Calculated properties

Within HSE06@PBE, CsYHf2O6 (P4/mmm, no. 123) is found to have a computed smallest valence-to-conduction band gap at the same k-point of 5.048 eV.
MoGeSi (I4mm) was studied in PET-OMat-S (machine-learned potential) (remark: without LO-TO splitting), where its top zone-centre optical mode equals 336 cm-1.
ZnSnCSe (I2_12_12_1, no. 24) was studied in PET-OMAD-S (machine-learned potential), where its Voigt–Reuss–Hill shear modulus equals 37.62 GPa and its Young's modulus E in the Hill approximation equals 98.01 GPa.
GaIn5N6 (P3m1, no. 156) (-1.5% isotropic strain within the (11-20) plane) was studied in GFN1-xTB (tight binding), where its cell volume per atom equals 16 A^3/atom.
Within DFT (PBE), K2NiF4-type Ca2GeO4 (I4/mmm) (remark: doubtful: it includes the strain energy of another functional's geometry) is found to have a formation enthalpy of -2.4 eV atom⁻¹.
Within DFT-LDA, Rb4SnS4 (P-43m) is found to have a Voigt–Reuss–Hill shear modulus of 10.03 GPa, a Young's modulus E in the Hill approximation of 26.69 GPa, a C11 of 47.04 GPa, a C12 of 15.92 GPa and a C44 of 7.41 GPa.
wurtzite InAs (P63mc) was studied in DFT (PBE) (remark: doubtful), where its C44 equals 19.92 GPa, its Poisson's ratio ν_H in the Hill approximation equals 0.290, its H_V (empirical estimate) equals 3.580 GPa, its longitudinal wave velocity of the polycrystalline aggregate equals 3.896 km s⁻¹, its transverse acoustic velocity v_T in polycrystalline form equals 2.120 km s⁻¹ and its Debye temperature Θ_D from the average sound velocity equals 226.9 K. In experiments on InAs (F-43m), the Poisson's ratio is 0.3, the Knoop hardness is 381 kgf/mm² (300 K), the longitudinal speed of sound is 4.2 km/s, the transverse speed of sound is 2.35 km/s and the Debye temperature is 249 K (bulk value).
Within DFT (PBEsol), güggenite (MgCu2O3) (+1.5% isotropic strain within the (001) plane) is found to have an a-axis lattice constant of 4.081 Å, a cell length b of 9.458 Å, a lattice constant c of 3.137 Å, a ρ of 5.468 g cm⁻³, a mean distance to the closest neighbouring atom of 1.927 Å and a shortest O–X distance (X in the first shell) of 1.887 Å. When MgCu2O3 (Pmmn) is measured, a = 4, b = 9.35, c = 3.19 Å (diffraction, on the paper's own axes).
Within DFT (PBEsol), Ni3Sn2Sb2 (Cm) is found to have an a-axis lattice constant of 12.12 Å, a cell length b of 4.031 Å, a lattice constant c of 5.244 Å, a ρ of 8.772 g cm⁻³, a mean distance to the closest neighbouring atom of 2.569 Å and a ∠(a, c) of the conventional cell of 103.9 degrees.
RuAl2 (Fddd, no. 70) (ε_[100] = -1%, uniaxial) was studied in r²SCAN0, where its computed smallest valence-to-conduction band gap at the same k-point equals 2.568 eV.
ordered In0.75Al0.25N (Pm, no. 6) was studied in r2SCAN meta-GGA, where its cell volume per atom equals 14 A^3/atom.
NbSSe (P3m1) was studied in GFN1-xTB (tight binding), where its mean density of states in a window of roughly ±0.4 eV centred on E_F equals 1.035 states/eV per atom.
Hf2RuTiO8 (C222, no. 21) was studied in HSE06 hybrid DFT, where its total magnetic moment per atom equals 0.2 μB per atom.
TiSn4S10 (P-3m1, no. 164) was studied in PBE+D3(BJ), where its computed energy gap equals 0.4 eV.
Within DFT (PBEsol), Ru4CoNiAl6 (Cmmm, no. 65) (+2% isotropic strain within the (001) plane) is found to have a cell volume per atom of 13 A^3/atom.
Within DFT (PBEsol), Cs2ThF6 (P-62m, no. 189) is found to have a static relative permittivity of 9.
Within GFN1-xTB (tight binding), wurtzite boron arsenide (P6_3mc, no. 186) is found to have a lowest Γ-point phonon frequency excluding acoustic modes (imaginary reported as negative) of 127.9 cm-1.
Within DFT-LDA, titanium oxydifluoride (TiOF2) (P4/mmm, no. 123) is found to have a cell volume per atom of 14 A^3/atom.
Within PET-OMAD-S (machine-learned potential), ordered PbS0.5Se0.5 (Pmm2, no. 25) (ε_[010] = -0.5%, uniaxial) (remark: doubtful) is found to have a strain energy of 0.279 meV atom⁻¹ and a uniaxial stress σ (positive in tension) of -0.665 GPa.
Within MACE-MPA-0 (machine-learned potential), InGaO3 (R-3, no. 148) (under biaxial strain of +1.6% in the (0001) plane, other dimensions fixed) is found to have a strain energy of 7.577 meV atom⁻¹ and a mean in-plane stress σ_∥ (positive = tensile) of 6.339 GPa.
tungsten phosphide (WP) (P-6m2, no. 187) was studied in DFT (PBEsol), where its cell volume per atom equals 14 A^3/atom. When WP (Pnma) is measured, the volume is 14.39 Å³/atom (diffraction).
Within WC, BAl2AsSb2 (Cm) (remark: doubtful: the gap is so narrow that the bands may be inverted) is found to have a m_h* (harmonic average over directions) of 0.183 m₀.
Within DFT (PBEsol), V3InO6 (R3, no. 146) is found to have a mean density of states in a window of roughly ±0.2 eV centred on E_F of 0.657 states/eV per atom, a spin polarization near E_F of 99.98 % and a highest spin magnetic moment among all atomic sites of 1.889 μB.
chromium niobate (CrNbO4) (Cmcm, no. 63) (keeping the CrVO4 lattice) was studied in r2SCAN meta-GGA, where its conduction-band effective mass equals 0.82 m₀.
Ag2CuAl (P4/mmm, no. 123) was studied in EAM (force field), where its cell volume per atom equals 16 A^3/atom.
Ti4Ir7Co (C2/m, no. 12) (under an applied pressure of 10 GPa) was studied in DFT (PBEsol), where its a-axis lattice constant equals 8.481 Å, its cell length b equals 5.042 Å, its lattice constant c equals 8.718 Å, its ρ equals 15.17 g cm⁻³, its mean distance to the closest neighbouring atom equals 2.560 Å and its shortest Ir–X distance (X in the first shell) equals 2.367 Å.
Within MACE-MPA-0 (machine-learned potential), MgTi2O5 (Cmc21) is found to have a formation enthalpy of -3.1 eV atom⁻¹. As measured, MgTi2O5 (Cmcm) has a formation enthalpy of -2509 kJ/mol (298 K, NIST-JANAF thermochemical tables).
Within r2SCAN meta-GGA, ordered Si0.5Ge0.25Sn0.25 (R3m, no. 160) (ε_[11-20] = -0.5%, uniaxial) is found to have a strain energy of 0.234 meV atom⁻¹ and a uniaxial stress σ (positive in tension) of -0.606 GPa.
Co3Cu3Ni2 (Pmm2, no. 25) was studied in PET-OMat-S (machine-learned potential) (remark: without LO-TO splitting), where its top zone-centre optical mode equals 277 cm-1.
Within revPBE, SnSi2CGe2 (Cm, no. 8) (+2.4% isotropic strain within the (001) plane) (remark: doubtful) is found to have a mean density of states in a window of roughly ±0.2 eV centred on E_F of 0.123 states/eV per atom.
gallium(III) arsenide (GaAs) (Fm-3m, no. 225) (keeping the InAs lattice) was studied in rSCAN, where its mean density of states in a window of roughly ±0.2 eV centred on E_F equals 0.667 states/eV per atom and its mean Fermi speed equals 8.354 10⁵ m/s.
Within DFT (PBEsol), rock-salt boron phosphide is found to have a formation enthalpy of 0.5 eV atom⁻¹. Measurements on BP (F-43m) find a formation enthalpy of -115 kJ/mol (give or take 0.024, from β-rhombohedral boron and white phosphorus, at 298 K, by fluorine combustion calorimetry).